DFT results

crystal & symmetry & functional & atomic volume [Å³ per atom] & lab value \\
\hline
CdI2-type SnSe2 & - & BEEF-vdW & 30 & volume = 25.64 Å³/atom (diffraction) \\
Sm2Mn3Sb4S12 & C2/m & PBEsol & 21 & volume = 22.05 Å³/atom (293 K, diffraction) \\
marcasite-type OsAs2 & - & r2SCAN & 17 & volume = 16.66 Å³/atom (298 K, diffraction) \\
C15 Rh2Sm & - & rVV10 & 19 & volume = 17.61 Å³/atom (diffraction) \\